hcp elemental cadmium was studied in HSEsol, where its bulk modulus K equals 59 GPa. Experiment gives it a bulk modulus of 46.7 GPa (hcp).
Within r2SCAN+D4, NbSe3 in P21/m is found to have a bulk modulus K of 41 GPa.
marcasite-type iron diselenide was studied in r2SCANh, where its bulk modulus K equals 117 GPa. As measured, it has a bulk modulus of 114.1 GPa (marcasite type (ferroselite), single crystal, 298 K, third-order Birch-Murnaghan fit, pressure derivative fixed at 4.6, X-ray diffraction under pressure).
Within RPA, rock-salt magnesium monosulfide in No. 225 (r2SCAN-optimized structure) is found to have a bulk modulus K of 83 GPa. In experiments on MgS (Fm-3m), the bulk modulus is 78.9 GPa (powder, high-pressure equation of state).
Within revPBE, orthorhombic chromium monoarsenide is found to have a bulk modulus K of 78 GPa.
Within DFT-PBE, CsCl-type thallium monochloride is found to have a bulk modulus K of 22 GPa. As measured, it has a bulk modulus of 23.56 GPa (cubic).
Within r2SCAN+rVV10, cattierite (cobalt disulphide) is found to have a bulk modulus K of 123 GPa. Measurements on it find a bulk modulus of 118.3 GPa (cattierite, single crystal, linear P-V fit to 3.6 GPa, static compression).
Within HSEsol, beta-B2HfO5 is found to have a bulk modulus K of 250 GPa. Experiment gives B2HfO5 (P21/c) a bulk modulus of 223 GPa (single crystal, synchrotron single-crystal X-ray diffraction in a diamond anvil cell).
rhombohedral elemental bismuth was studied in vdW-DF3-opt2, where its bulk modulus K equals 35 GPa. In the lab, Bi (R-3m) shows a bulk modulus of 31.5 GPa (300 K).
Within vdW-DF-cx, C15 Al2Ca is found to have a bulk modulus K of 59 GPa. Experiment gives Al2Ca (Fd-3m) a bulk modulus of 47 GPa.
Within BLYP, cadmium monoantimonide in No. 61 is found to have a bulk modulus K of 28 GPa.
LaPO4 in P21/c was studied in vdW-DF3-opt2, where its bulk modulus K equals 115 GPa. In experiments on it, the bulk modulus is 117 GPa (polycrystal).
Within rVV10, CGeV2 in No. 194 is found to have a bulk modulus K of 173 GPa. Experimentally, CGeV2 (P63/mmc) has a bulk modulus of 165 GPa (MAX phase).
rock-salt RbBr in Fm-3m was studied in r2SCAN0, where its bulk modulus K equals 14 GPa. In the lab, it shows a bulk modulus of 13.7 GPa (295 K, average of room-temperature measurements in Landolt-Börnstein).
Within revPBE, CsCl-type thallium monobromide in No. 221 is found to have a bulk modulus K of 14 GPa. In the lab, it shows a bulk modulus of 22.5 GPa.
triclinic cupric tungstate in No. 2 was studied in PBE0, where its bulk modulus K equals 102 GPa. Experimentally, it has a bulk modulus of 139 GPa (triclinic cuproscheelite, high-pressure powder x-ray diffraction).
cobaltous fluoride in No. 136 (structure optimized with r2SCAN+U) was studied in RPA, where its bulk modulus K equals 113 GPa. In experiments on it, the bulk modulus is 104 GPa (at room temperature, by x-ray diffraction under pressure).
KCN in Pmmn was studied in MS2, where its bulk modulus K equals 16 GPa. Experimentally, KCN (NaCl type, Fm-3m) has a bulk modulus of 14.3 GPa.
YB6 in Pm-3m was studied in PBE0, where its bulk modulus K equals 182 GPa. Experimentally, YB6 (Pm-3m) has a bulk modulus of 165.9 GPa (cubic CaB6-type, 300 K, synchrotron X-ray diffraction in diamond anvil cell).
calcium tantalum gallium silicate in No. 150 was studied in vdW-DF-cx, where its bulk modulus K equals 108 GPa.
Within BLYP, YNi2B2C in I4/mmm is found to have a bulk modulus K of 164 GPa. As measured, it has a bulk modulus of 200 GPa (298 K, compression under pressure).
La2Zr2O7 in Fd-3m was studied in vdW-DF3-opt2, where its bulk modulus K equals 165 GPa. In the lab, La2Zr2O7 (Fd-3m) shows a bulk modulus of 168 GPa (powder, synchrotron XRD in a diamond anvil cell).
manganese tetraboride in No. 14 was studied in r2SCANh, where its bulk modulus K equals 286 GPa. In experiments on MnB4 (P21/c), the bulk modulus is 254 GPa (monoclinic, Peierls-distorted, synchrotron powder X-ray diffraction in diamond anvil cell).
Within r2SCAN, Reuss's bound, as under hydrostatic pressure, hexagonal lanthanum sesquioxide in No. 164 is found to have a bulk modulus K of 116 GPa. In the lab, it shows a bulk modulus of 113 GPa (A-type hexagonal).